DFT results

Fe₂Ga₂Se₅ in No. 164 (at the lattice parameters of Fe₂Ga₂S₅) was studied in PBEsol+SOC, where its magnetic moment equals 0.65 Bohr magnetons per atom.
MnFe2Co4Ni2 in P3m1 was studied in rVV10 (remark: doubtful), where its magnetic moment equals 1.06 Bohr magnetons per atom.
V6NiBi2 in P-62m (on the lattice of Ti6NiBi2) was studied in PBEsol+SOC, where its magnetic moment equals 0.02 Bohr magnetons per atom.
Within HSE06, MnPt5 in Amm2 is found to have a magnetic moment of 0.23 Bohr magnetons per atom.
Within HSE06, IrCo₃Ni in No. 44 (under biaxial strain of +2% in the (010) plane, other dimensions fixed) is found to have a magnetic moment of 0.00 Bohr magnetons per atom.
L10 NiFe in No. 123 was studied in M06-SX, where its magnetic moment equals 1.88 Bohr magnetons per atom. As measured, NiFe (alloy, Fm-3m) has a saturation moment per atom of 1.64 μB (magnetic induction).
FeNi₁₂Ag₃ in No. 123 was studied in PBEsol, where its magnetic moment equals 0.55 Bohr magnetons per atom.
Y₂FeAu in No. 123 (biaxial ε∥ = -0.75%, (001) plane) was studied in PBEsol (remark: doubtful), where its magnetic moment equals 0.08 Bohr magnetons per atom.
Within PBEsol, Fe5GaSn2 in I4/mmm is found to have a magnetic moment of 0.94 Bohr magnetons per atom.
Be₅Fe in No. 216 (opposite spins on successive (111) layers) was studied in r2SCAN, where its magnetic moment equals 0.00 Bohr magnetons per atom.
Mn₂Co₅Si in No. 55 was studied in r2SCAN (remark: doubtful: the cells may differ in a second way, such as a distortion that only some of them made, so their differences needn't come from the stated change), where its magnetic moment equals 1.73 Bohr magnetons per atom.
Within PBEsol, MoAu5 in Cmmm (remark: not the ground state) is found to have a magnetic moment of 0.30 Bohr magnetons per atom.
Cr₃WTi₂C₆ in No. 12 (-4.5% [010] uniaxial strain, lateral dimensions fixed) was studied in BEEF-vdW, where its magnetic moment equals 0.33 Bohr magnetons per atom.
ZnMn₂TiO₆ in No. 146 was studied in HSE06, where its magnetic moment equals 0.20 Bohr magnetons per atom.
MoCo₃ in No. 187 was studied in rVV10, where its magnetic moment equals 0.97 Bohr magnetons per atom.
Within LDA, rhodochrosite (manganese carbonate) (uniaxial strain ∥ [0001]: -1%) is found to have a magnetic moment of 0.00 Bohr magnetons per atom.
CrNbO3 in R-3c was studied in r2SCAN, where its magnetic moment equals 1.00 Bohr magnetons per atom.
Within optB86b-vdW+U, TiMnO3 in R3c is found to have a magnetic moment of 0.00 Bohr magnetons per atom.
Mn₄NiIr₃ in No. 139 was studied in rMS-RPBEl, where its magnetic moment equals 2.12 Bohr magnetons per atom.
FePtAgCu in No. 119 was studied in PBEsol, where its magnetic moment equals 0.84 Bohr magnetons per atom.
Within PBEsol, Hf₂MnNi₂ in No. 71 is found to have a magnetic moment of 0.46 Bohr magnetons per atom.
Co₃Pt₄Cu in No. 123 was studied in optB88-vdW, where its magnetic moment equals 0.86 Bohr magnetons per atom.
Nb₂IrCo in No. 166 was studied in BLYP, where its magnetic moment equals 0.00 Bohr magnetons per atom.
Within LDA, CaCrCoC₂ in No. 119 (spiral magnetic structure, 120° turn angle) (remark: doubtful: the run may have ended in a false, metastable or unconverged electronic or spin state) is found to have a magnetic moment of 0.00 Bohr magnetons per atom.
Within PBEsol+SOC, U4ReOsAl6 in P-3m1 is found to have a magnetic moment of 0.55 Bohr magnetons per atom.
Within PBEsol, LaCoPb in No. 129 is found to have a magnetic moment of 0.29 Bohr magnetons per atom.
Within PBEsol, MgMnMo₂O₈ in No. 3 (biaxial ε∥ = +0.5%, (010) plane) is found to have a magnetic moment of 0.42 Bohr magnetons per atom.
Mn5Fe2Pd7 in P4/mmm was studied in r2SCAN (remark: not the ground state), where its magnetic moment equals 2.14 Bohr magnetons per atom.
CuMnGaS₃ in No. 1 (↑↑ spin arrangement) was studied in TPSSh, where its magnetic moment equals 0.83 Bohr magnetons per atom.
Within r2SCAN, americium tribromide (AmBr₃) in No. 176 is found to have a magnetic moment of 1.50 Bohr magnetons per atom.
FePd5Sb in P4/mmm (-2.25% uniaxial strain along [110]) was studied in HSEsol, where its magnetic moment equals 0.00 Bohr magnetons per atom.
Nb2Co7 in C2/m (at 15 GPa) was studied in r2SCAN (remark: doubtful), where its magnetic moment equals 0.99 Bohr magnetons per atom.